Task: estimate the r²SCAN result for Ag17Pt9P (space group No. 160) (non-spin-polarized).
Answer: ρ 13.47 g/cm³, atomisation energy per atom 3.88 eV per atom and DOS(EF) 0.43 per eV per atom

Q: What does r2SCAN+rVV10 give for HfGeTe3 (space group No. 62)?
A: The ρ is 6.65 g/cm³, the energy relative to competing phases is 40 meV/atom and the atomisation energy per atom is 4.23 eV per atom.

Q: What does HSE06 give for delafossite AgLuO2?
A: The calculated Eg (direct) is 4.38 eV and the calculated band-gap energy (incl. SOC) is 3.47 eV.

Q: What does the study of a defect (r2SCAN, against HSE06's band edges) give for interstitial Ni in Si2ON2 (space group Cmc21)?
A: The defect formation energy for a midgap Fermi level, minimized over the allowed atomic chemical potentials is 3.26 eV and the ΔEf of the interstitial (EF at mid-gap, μ of the pure element) is 3.25 eV.

Q: What does r²SCAN give for the (111) L12 Pt3Sc surface?
A: The E_vac − EF is 4.85 eV.

Task: estimate the r²SCAN result for the (112) AgBa2Te4 surface (space group No. 115).
Answer: E_vac − EF 4.67 eV

Task: estimate the r²SCAN result for the (111) surface of Mg2SnSiN4 (space group I-42m) (remark: may be polar).
Answer: γ_surf 2.26 J m⁻²

Task: estimate the RPBE result for Au3Yb (space group No. 59) (remark: relaxed again to a b axis 7% longer than its try's).
Answer: DFT (RPBE) adsorption energy for O* 0.90 eV

Task: estimate the r²SCAN result for In3Cd2Co2Zr4 (space group No. 55).
Answer: ρ 7.97 g/cm³, energy relative to competing phases 84 meV/atom, atomisation energy per atom 4.05 eV per atom and DOS(EF) 0.48 per eV per atom

Experimentally, Ba3SiO (Pnma) has a band gap of 0.62 eV (orthorhombic inverse perovskite, ceramic, 300 K, diffuse reflectance).
Task: estimate the HSE06 result for inverse perovskite Ba3SiO.
Answer: calculated Eg (direct) 0.60 eV and calculated band-gap energy (incl. SOC) 0.60 eV

Task: estimate the r²SCAN result for Mg18Zn8TiO27 (space group R-3m).
Answer: elastic shear modulus 95 GPa and Young's modulus of elasticity 241 GPa

Task: estimate the r2SCAN+rVV10 result for In2Zn3Se6 (space group No. 156).
Answer: K0 56 GPa

Experimentally, SbSiTe3 (R-3) has a band gap of 0.6 eV (powder, optical absorption edge).
Task: estimate the HSE06+D3 result for SbSiTe3 (space group No. 162).
Answer: calculated energy gap 0.51 eV

Q: What does r2SCAN+rVV10 give for Li2InAlTe4 (space group C2)?
A: The formation energy from the elements is -0.78 eV per atom.

Q: What does r²SCAN give for NaGeSbO5 (space group No. 15)?
A: The formation energy from the elements is -1.81 eV per atom.

Q: What does r²SCAN give for the (211) L12 Ir3Pa surface?
A: The γ_surf is 2.62 J m⁻².

Q: What does r2SCAN+rVV10 give for GaBaF5 (space group No. 19)?
A: The formation energy from the elements is -3.58 eV per atom.

Q: What does r²SCAN give for the (130) In3GeO6 surface (space group No. 36)?
A: The γ_surf is 0.52 J m⁻².

Q: What does r²SCAN give for CuZr3N (space group No. 63)?
A: The calculated energy gap is 0.00 eV.

Task: estimate the r²SCAN result for a V_Sc (q = 0) center in ScAsS (space group No. 129) (under scandium-rich conditions).
Answer: E_form 6.20 eV

Q: What does r²SCAN give for the (10-10) AlCa3Na3Sb4 surface (space group No. 186)?
A: The r2SCAN molecular adsorption energy of CH4 is -0.20 eV.

Task: estimate the r²SCAN result for the (100) Ge5Se6 surface (space group No. 12).
Answer: E_vac − EF 5.14 eV

Task: estimate the r²SCAN result for the (010) surface of NiTeO4 (space group P21/c).
Answer: γ_surf 1.14 J m⁻²

Task: estimate the r2SCAN-L result for W2Si (space group Fddd).
Answer: ρ 15.10 g/cm³ and DOS(EF) 0.42 per eV per atom